HfSiC₂ (P6₃mc) (in the VSiC₂ lattice) was studied in DFT (PBEsol), where its mean distance to the nearest neighbour equals 1.847 Å and its mean distance from the Hf site to its 4 nearest neighbours equals 2.017 Å.

the platinum palladium selenide PtPdSe₄ (P2₁/c) (+2% [010] uniaxial strain) was studied in rev-vdW-DF2 (remark: doubtful: the gap is so narrow that the bands may be crossed or inverted), where its computed smallest direct gap equals 0.637 eV.

A sheet of InSe (+0.8% uniaxial strain in its plane, at right angles to a shortest lattice vector) was studied in DFT (PBE), where its mean distance to the nearest neighbour equals 2.685 Å, its height between the outermost atoms equals 5.363 Å, its shortest distance from Se to its first shell of neighbours equals 2.685 Å, its longest distance from Se to its first shell of neighbours equals 2.689 Å and its transverse strain in the plane equals -0.210 %.

LiLaSb2O7 (I-4m2) (-3% biaxial strain in the (001) plane) was studied in DFT (LDA), where its strain normal to the (001) plane equals 4.676 %.

intermetallic La₂CoNi₇Zn₂ (P6̄m2) ((0001) plane strained biaxially by +3%, remaining dimensions unchanged) was studied in DFT (PBEsol), where its magnetic moment equals 0.16 μB/atom.

Within MACE-MPA-0 (machine-learned potential), In₂Al₂N₃P (Pm) is found to have a volume of 15.1 Å³/atom.

enargite (Cu₃AsS₄) ((001) plane strained biaxially by +1.5%, remaining dimensions unchanged) was studied in hybrid DFT (HSE06), where its computed band gap equals 0.57 eV. Experimentally, unstrained Cu3AsS4 (Pmn21) has a band gap of 1.24 eV.

ordered Bi₂S₁.₅Te₁.₅ (R3m) (-1% [11̄00] uniaxial strain) was studied in PBE+D3(BJ), where its mean transverse strain equals 0.338 %.

Within rev-vdW-DF2, the titanium niobium nitride TiNbN₂ (I4₁/amd) is found to have a volume of 10.2 Å³/atom.

Within r2SCANh, the barium magnesium bromide Ba₂MgBr₆ (P3̄m1) is found to have a computed smallest direct gap of 4.530 eV.

cupric oxide (P4₂/mmc) (+2% [110] uniaxial strain, lateral dimensions fixed) was studied in DFT (PBEsol), where its density of states within about 0.2 eV of the Fermi level equals 0.558 states/eV per atom and its mean Fermi velocity equals 2.975 10⁵ m/s.

cubic perovskite strontium titanate was studied in DFT (PBEsol) (remark: doubtful), where its hole mass (harmonic mean over directions) equals 1.140 m_e.

Within DFT (PBEsol), WSiC2 (P3m1) is found to have a formation energy of 0.26 eV/atom.

hexagonal Pd2Ge (P-62m) (+3% biaxial strain in the (10-10) plane) was studied in DFT (PBE), where its density of states within about 0.2 eV of the Fermi level equals 0.248 states/eV per atom.

lutetium tantalate (P4̄m2) was studied in DFT (PBEsol), where its computed band gap equals 2.07 eV.

Within DFT (LDA), Mo4SeS7 (Cm) (remark: doubtful) is found to have an electron effective mass of 0.55 m_e.

Within DFT (PBEsol), intermetallic Fe₃PtCo₂ (P4/mmm) is found to have a magnetic moment of 2.02 μB/atom.

Within SevenNet-0 (machine-learned potential), PbSiGe₂ (R3m) (remark: doubtful: it relaxed to a cell whose proportions differ from the given one's by over 8%) is found to have a shear modulus (Hill average) of 8.82 GPa, a Young's modulus (Hill average) of 24.70 GPa, an elastic constant C11 of 49.91 GPa, an elastic constant C12 of 31.25 GPa, an elastic constant C13 of 37.55 GPa and an elastic constant C33 of 62.46 GPa.

CrTiCAs (R3m) was studied in SevenNet-l3i5 (machine-learned potential), where its bulk modulus equals 175 GPa.

A sheet of GeSe (+0.8% biaxial strain in its plane) was studied in DFT (LDA), where its hole mass (harmonic mean over directions) equals 0.125 m_e, its energy relative to the unstrained cell equals 1.048 meV/atom and its mean in-plane stress, positive in tension equals 0.591 N/m.

Within DFT (PBEsol), intermetallic Co₂NiCu (Pmm2) ((001) plane strained biaxially by -3.6%, remaining dimensions unchanged) is found to have a mean distance to the nearest neighbour of 2.372 Å, a shortest distance from Ni to its first shell of neighbours of 2.372 Å and a longest distance from Ni to its first shell of neighbours of 2.440 Å.

intermetallic Ag₄Sn (Ccce) was studied in DFT (PBE), where its density equals 8.676 g/cm³, its mean distance to the nearest neighbour equals 2.815 Å, its lattice constant a equals 5.770 Å, its lattice constant b equals 14.48 Å, its lattice constant c equals 5.040 Å and its mean distance from the Sn site to its 4 nearest neighbours equals 2.815 Å. Experiment gives Ag4Sn (Mg type (hP2), P63/mmc) a density of 10 g/cm³.

Within MACE-MPA-0 (machine-learned potential), BaHfNi4Al6 (P6/mmm) (-3% uniaxial strain along [1-100], other dimensions held) is found to have an energy relative to the unstrained cell of 7.327 meV/atom and a uniaxial stress, positive in tension of -5.073 GPa.

Within SevenNet-l3i5 (machine-learned potential), CsPbHBr₂ (P4/mmm) is found to have a volume of 34.4 Å³/atom.